When cubic Mg2Ge3O8 (#212) is calculated with DFT-HSE06, the calculated lowest direct bandgap is 5.36 eV and the calculated band gap including spin-orbit coupling is 5.32 eV.
We ran DFT-r2SCAN on tetragonal NaAgAl2Se4 (#82) and found that its calculated lowest direct bandgap is 2.42 eV.
When Ag2ZnSnTe3S (Cm) is calculated with DFT-HSE06, the calculated lowest direct bandgap is 0.46 eV.
When orthorhombic CdAsP (#33) is calculated with r2SCANh, the calculated lowest direct bandgap is 2.00 eV, the calculated band gap including spin-orbit coupling is 1.89 eV, the ρ is 4.80 g/cm^3 and the E_compound − E_competing phases is 25 meV per atom.
We ran DFT-HSE06 on ZnAlSbTe (Pmn21) and found that its calculated lowest direct bandgap is 2.22 eV.
When cubic CdSc2O4 (#227) is calculated with DFT-HSE06, the calculated lowest direct bandgap is 4.49 eV and the calculated band gap including spin-orbit coupling is 4.48 eV.
We ran DFT-HSE06 on Ba4H6O (P42/nmc) and found that its calculated lowest direct bandgap is 3.67 eV and its calculated band gap including spin-orbit coupling is 3.66 eV.
We ran HSEsol on orthorhombic ordered MgSe0.8S0.2 (#36) and found that its calculated lowest direct bandgap is 3.63 eV, its ρ is 3.10 g/cm^3 and its E_compound − E_competing phases is 34 meV per atom.
When rhombohedral Ba2SrTeO6 (#148) is calculated with DFT-r2SCAN, the calculated lowest direct bandgap is 4.38 eV.
When monoclinic fergusonite LuNbO4 is calculated with DFT-r2SCAN, the calculated lowest direct bandgap is 4.18 eV.
When rhombohedral GdLuI6 (#146) is calculated with DFT-HSE06, the calculated lowest direct bandgap is 3.86 eV.
When monoclinic NdNbO4 (#15) is calculated with DFT-HSE06 (remark: 4f levels left out), the calculated lowest direct bandgap is 5.36 eV.
When Mn2GeSe4 (Pnma) is calculated with DFT-HSE06, the calculated lowest direct bandgap is 1.40 eV and the calculated band gap including spin-orbit coupling is 1.33 eV.
When KBiW2O8 (C2/c) is measured, the density is 7.57 g/cm³ (single crystal). When monoclinic KBiW2O8 (#15) is calculated with DFT-HSE06, the calculated lowest direct bandgap is 4.09 eV, the calculated band gap including spin-orbit coupling is 3.62 eV, the ρ is 7.42 g/cm^3 and the E_compound − E_competing phases is -8 meV per atom.
In experiments on CuSbSe2 (Pnma), the band gap is 1.04 eV (powder, diffuse reflectance). When chalcostibite-type CuSbSe2 is calculated with DFT-HSE06, the calculated lowest direct bandgap is 1.24 eV and the calculated band gap including spin-orbit coupling is 1.14 eV.
When rhombohedral ZnInPTe (#160) is calculated with DFT-HSE06, the calculated lowest direct bandgap is 1.33 eV.